Computed values

formula	symmetry	theory	result	experiment
Pb4CuSe4Cl	P3m1	HSEsol	computed minimum direct band gap 1.02 eV; D$_{calc}$ 7.71 g cm⁻³; energy relative to competing phases 31 meV per atom	-
CuBe2BS4	I-4	HSE06 hybrid DFT	computed minimum direct band gap 3.05 eV; D$_{calc}$ 3.21 g cm⁻³	-
sodium copper oxide (Na$_5$Cu$_7$O$_6$)	Immm	HSE06 hybrid DFT	computed minimum direct band gap 2.49 eV; D$_{calc}$ 4.04 g cm⁻³; energy relative to competing phases 24 meV per atom	-
PbBi$_2$MgTi$_2$O$_9$	P3c1	HSE06 hybrid DFT	computed minimum direct band gap 4.10 eV; computed E$_g$^SOC 3.72 eV; D$_{calc}$ 7.82 g cm⁻³; energy relative to competing phases 32 meV per atom	-
Li$_2$ScZrSb$_8$O$_{15}$N	C2	HSE06 hybrid DFT	computed minimum direct band gap 2.95 eV	-
delafossite CuAlO2	R-3m	HSE06 hybrid DFT	computed minimum direct band gap 3.99 eV; D$_{calc}$ 5.11 g cm⁻³; energy relative to competing phases -35 meV per atom	density 5.104 g/cm³ (rhombohedral, X-ray)
cubic ZrV$_2$O$_7$	Pa$\bar{3}$	HSE06 hybrid DFT	computed minimum direct band gap 4.08 eV	optical gap 2.05 eV (ceramic, 298 K, UV-vis absorption)
lead selenide (PbSe$_4$)	P1	HSE06 hybrid DFT	computed minimum direct band gap 1.39 eV; computed E$_g$^SOC 0.90 eV	-
LiInSb2	P-421m	r2SCAN meta-GGA	computed minimum direct band gap 0.90 eV	-
lanthanum aluminum nitride (LaAl$_2$N$_3$)	Cmc2$_1$	HSE06 hybrid DFT	computed minimum direct band gap 2.94 eV; computed E$_g$^SOC 2.76 eV	-
Ti3O5	Cmcm	r2SCAN+U	computed minimum direct band gap 0.74 eV	Ti3O5 (C2/m): band gap 0.3 eV (single crystal, 295 K, onset of optical conductivity from polarized reflectivity)
strontium fluoride (SrF$_2$)	P6$_3$/mmc	HSE06+D3	computed minimum direct band gap 6.87 eV; D$_{calc}$ 4.34 g cm⁻³; energy relative to competing phases 316 meV per atom	SrF2 (Fm-3m): density 4.24 g/cm³ (293 K)
MnGe2O6	P42/mnm	HSE06 hybrid DFT	computed minimum direct band gap 3.20 eV; computed E$_g$^SOC 3.00 eV	-
Cs4HgZnP2	R-3m	HSE06 hybrid DFT	computed minimum direct band gap 1.96 eV; computed E$_g$^SOC 1.60 eV; D$_{calc}$ 4.51 g cm⁻³; energy relative to competing phases 52 meV per atom	-
Cu$_2$ZnSiTe$_4$	I$\bar{4}$2m	HSE06+D3	computed minimum direct band gap 1.30 eV; computed E$_g$^SOC 0.95 eV; D$_{calc}$ 5.95 g cm⁻³; energy relative to competing phases -7 meV per atom	band gap 1.47 eV (tetragonal), band gap 1.47 eV (stannite, 300 K, direct), density 5.77 g/cm³ (stannite, 300 K, X-ray)
In3As2P	Cmc21	HSE06 hybrid DFT	computed minimum direct band gap 0.80 eV	In3As2P (alloy, F-43m): band gap 0.7 eV (0 K, transmission edge and photoluminescence)